Computed values

Crystal; Symmetry; Case; Method; Remark; Result; measured
LiCu₇O₄; C2/m, No. 12; -; MACE-MPA-0 (machine-learned potential); -; "Hill-averaged shear modulus G_H 11.81 GPa; E_VRH 34.13 GPa"; -
BeHgZn2Te4; Pm; +4.5% biaxial strain in the (001) plane; mBJ; -; calculated band gap 1.33 eV; -
antifluorite sodium selenide; -; ε_biax = +1% in the (110) plane; GW (G₀W₀@PBE); -; calculated band gap 3.46 eV; -
Cr₂OSeI₂; Pmm2, No. 25; -; rev-vdW-DF2; -; "unit cell dimension a 3.517 Å; unit-cell edge length b 4.780 Å; unit-cell parameter c 8.469 Å; theoretical density 5.280 g/cm3; average distance from each atom to its closest neighbor 2.394 Å"; -
NbW₃S₈; P6̄m2, No. 187; ε_biax = -1.2% in the (0001) plane; GFN1-xTB (tight binding); -; average volume per atom 16.6 Å³/atom; -
HfVO₄; P4̄m2, No. 115; -; PBE; -; ΔE_f -2.76 eV per atom; -
Ca₂PbCl₆; P3̄m1, No. 164; -; SevenNet-0 (machine-learned potential); -; "Hill-averaged shear modulus G_H 10.57 GPa; E_VRH 28.97 GPa; elastic stiffness c11 50.02 GPa; elastic stiffness c12 27.50 GPa; elastic stiffness c13 33.73 GPa; elastic stiffness c33 45.46 GPa"; -
Si₃GeSn₂; Imm2, No. 44; -; SCAN; -; D(E) averaged from about 0.2 eV below to about 0.2 eV above E_F 0.047 states/eV per atom; -
Pb2SnTiO6; P4mm; -; PBEsol; -; lowest ω_opt(Γ) (< 0 if imaginary) 27.31 cm⁻¹; -
HfTaSiGe; Pm, No. 6; -; PBEsol; -; average volume per atom 16.3 Å³/atom; -
TiNb₂N₃; I4/mmm, No. 139; under uniaxial strain of -1% in the [110] direction; PBE; -; "D(E) averaged from about 0.2 eV below to about 0.2 eV above E_F 0.467 states/eV per atom; ΔE vs. the undeformed cell 2.217 meV/atom; σ (uniaxial, tension positive) -6.583 GPa"; -
Co₂B (dicobalt boride); I4/mcm, No. 140; -; LDA; doubtful; D(E) averaged from about 0.2 eV below to about 0.2 eV above E_F 1.109 states/eV per atom; -
4H-silicon carbide; -; ε_biax = +2.4% in the (0001) plane; PBE; -; low-frequency dielectric constant 10.8; unstrained SiC (4H, P63mc): static permittivity = 10.2
In3GaN4; Pm; +2.4% shear strain between [010] and [100]; PBEsol0; -; calculated band gap 1.68 eV; -
AsI₃ (arsenic triiodide); R3̄, No. 148; -; rev-vdW-DF2; -; harmonic mean of the directional hole effective masses 0.943 m0; -
Rh₃Co₃Al₂; P6̄m2, No. 187; -; vdW-DF2; -; magnetic moment per atom 0.75 μ_B/atom; -
LiOH; P4/nmm; -; PBE+D3(BJ); -; average volume per atom 8.3 Å³/atom; volume = 9.08 Å³/atom (diffraction)
Cs₂LiGaH₄F₂; C2/m, No. 12; uniaxially strained by +2% along [001], zero transverse strain; PBEsol; -; "lowest ω_opt(Γ) (< 0 if imaginary) 47.24 cm⁻¹; direction-averaged optical dielectric constant 3.170; n_avg (long-wavelength limit, mean over directions) 1.780"; -
TiTaAl₄; Imma, No. 74; -; SevenNet-0 (machine-learned potential); -; average volume per atom 16.1 Å³/atom; -
Ru₃Ir; R3̄m, No. 166; -; PBEsol; -; "ρλ perpendicular to the c-axis 3.736 10⁻¹⁶ Ω m²; ρλ figure of merit for c-axis transport 4.568 10⁻¹⁶ Ω m²"; -
TiMoRu2; P4/mmm; on the lattice of TiNbRu2; PBE+SOC; -; "D(E) averaged from about 0.2 eV below to about 0.2 eV above E_F 0.882 states/eV per atom; Fermi-surface average of v_F 3.350 10⁵ m/s"; -
In₂PSb; P4̄m2, No. 115; -; PBE+D3; -; average volume per atom 30.7 Å³/atom; -
hcp Co; P63/mmc; +2.4% biaxial strain in the (0001) plane, other dimensions held; PET-OMat-S (machine-learned potential); -; "ΔE vs. the undeformed cell 15.61 meV/atom; half-trace of the in-plane stress tensor (compression negative) 9.303 GPa"; -
AlB3As4; P-6m2; -; PBE+D3(BJ); -; ΔE_f 0.71 eV per atom; -
Zn2SnSiO6; P21/c; -; LAK; doubtful: it includes the strain energy of another functional's geometry; ΔE_f -2.05 eV per atom; -
Ti4Si3Ge; C2/m; -; LDA; -; D(E) averaged from about 0.4 eV below to about 0.4 eV above E_F 0.656 states/eV per atom; -
Sr₂ScNbO₆; P4/mmm, No. 123; -; MACE-MPA-0 (machine-learned potential); -; ΔE_f -3.18 eV per atom; -
PtNi₇Ge₇Si; Cm, No. 8; ε_biax = -0.8% in the (001) plane; SevenNet-0 (machine-learned potential); -; "ΔE vs. the undeformed cell 0.469 meV/atom; half-trace of the in-plane stress tensor (compression negative) -0.660 GPa"; -
WNbO4; Cmmm; +1.5% biaxial strain in the (001) plane; PBEsol; -; lowest ω_opt(Γ) (< 0 if imaginary) 150.9 cm⁻¹; -
Pd8PI; P-4; -; PET-MAD-S 1.6 (machine-learned potential); -; elastic stiffness c44 33.75 GPa; -
TaSe2; -; sheet, -1% uniaxial strain in its plane, at right angles to a shortest lattice vector; PBEsol; -; "D(E) averaged from about 0.2 eV below to about 0.2 eV above E_F 0.793 states/eV per atom; ΔE vs. the undeformed cell 0.922 meV/atom; in-plane uniaxial stress (+ tensile, − compressive) -0.879 N/m"; -
WMoS2Se2; Pm; -1.5% biaxial strain in the (001) plane; r2SCAN+D3(BJ); -; "longest W bond length in the first coordination shell 2.517 Å; perpendicular strain ε_⊥ along the (001) normal 0.850 %"; -